First-principles data

Crystal & Space group & Case & observed & Functional & Remark & Result \\
\hline
RbScGeCl6 & P312 & (10-10)-plane biaxial strain: -2.25% & - & hybrid DFT (HSE06) & doubtful: two programs disagree under PBEsol & cell length c 7.102 Å \\
tetragonal BaNi2As2 & - & - & a = 4.112, c = 11.54 Å & DFT (r2SCAN) & doubtful: two programs disagree under PBEsol & cell length c 11.99 Å \\
Ti2SiC & P4/mmm & uniaxial strain ∥ [100]: +0.5% & - & DFT (r2SCAN) & - & cell length c 4.763 Å; density 4.233 g/cm³; mean NN distance 2.365 Å; shortest C–neighbor distance in the first coordination shell 2.365 Å; distance from C to its farthest first-shell neighbor 2.381 Å; mean lateral strain ε_lat -0.127 % \\
LuNi2Si2 & I4/mmm & uniaxial strain ∥ [100]: +2% & - & DFT (r2SCAN) & - & cell length c 9.374 Å; density 8.038 g/cm³; mean NN distance 2.416 Å; shortest Lu–neighbor distance in the first coordination shell 3.015 Å; distance from Lu to its farthest first-shell neighbor 3.081 Å; mean lateral strain ε_lat -0.485 % \\
Sr2Mg3O5 & Immm & - & - & DFT (PBEsol) & doubtful & cell length c 18.58 Å \\
SrGaN & P4/nmm & uniaxial strain ∥ [100]: -2% & - & DFT (r2SCAN) & - & cell length c 7.758 Å; density 5.133 g/cm³; mean NN distance 2.103 Å; shortest N–neighbor distance in the first coordination shell 1.841 Å; distance from N to its farthest first-shell neighbor 1.841 Å; mean lateral strain ε_lat 0.422 % \\
rutile hafnia & P4_2/mnm & - & - & DFT (r2SCAN) & - & cell length c 3.220 Å; mean NN distance 2.087 Å; average distance d_avg from Hf to the 6 nearest atoms 2.090 Å \\
MgZn2SSe2 & I-4m2 & +3% biaxial strain in the (100) plane & - & DFT (r2SCAN) & - & cell length c 17.57 Å; density 4.049 g/cm³; mean NN distance 2.452 Å; shortest Se–neighbor distance in the first coordination shell 2.468 Å; distance from Se to its farthest first-shell neighbor 2.590 Å; out-of-plane strain ε_⊥ for the (100) orientation -2.026 % \\
Cu2SnSiS4 & I-42m & - & - & DFT (r2SCAN) & doubtful: two programs disagree under PBEsol & cell length c 9.125 Å \\
BTeF & R3m & - & - & r2SCAN+D3(BJ) & doubtful: two programs disagree under rev-vdW-DF2 & cell length c 15.76 Å \\
BaPd2Zn & R-3m & - & - & DFT (r2SCAN) & doubtful: two programs disagree under PBEsol & cell length c 16.38 Å \\
Al7PAs5Sb & R3m & - & - & DFT (r2SCAN) & doubtful: two programs disagree under PBEsol & cell length c 69.44 Å \\
Sc3CoAl3Ge2 & P-62m & (10-10)-plane biaxial strain: +1.5% & - & DFT (r2SCAN) & - & cell length c 4.026 Å; density 4.519 g/cm³; mean NN distance 2.592 Å; shortest Al–neighbor distance in the first coordination shell 2.530 Å; distance from Al to its farthest first-shell neighbor 2.677 Å; out-of-plane strain ε_⊥ for the (10-10) orientation -0.784 % \\
chalcopyrite copper gallium telluride & - & uniaxial strain ∥ [100]: +3% & unstrained CuGaTe2 (chalcopyrite, I-42d): a = 6.013, c = 11.93 Å (298 K), density 5.99 g/cm³ & hybrid DFT (HSE06) & - & cell length c 11.91 Å; density 5.777 g/cm³; mean NN distance 2.618 Å; shortest Te–neighbor distance in the first coordination shell 2.607 Å; distance from Te to its farthest first-shell neighbor 2.650 Å; mean lateral strain ε_lat -0.983 % \\
Li2NaNbSe4 & I-42m & - & - & DFT (PBEsol) & doubtful & cell length c 8.283 Å \\
CaCu5-type SrPt5 & - & (10-10)-plane biaxial strain: +2.4% & unstrained SrPt5 (Cu5Ca type, P6/mmm): density 16.14 g/cm³; unstrained SrPt5 (P6/mmm): a = 5.397, c = 4.364 Å (diffraction) & DFT (r2SCAN) & - & cell length c 4.463 Å; density 15.35 g/cm³; mean NN distance 2.766 Å; shortest Sr–neighbor distance in the first coordination shell 3.085 Å; distance from Sr to its farthest first-shell neighbor 3.573 Å; out-of-plane strain ε_⊥ for the (10-10) orientation -2.126 % \\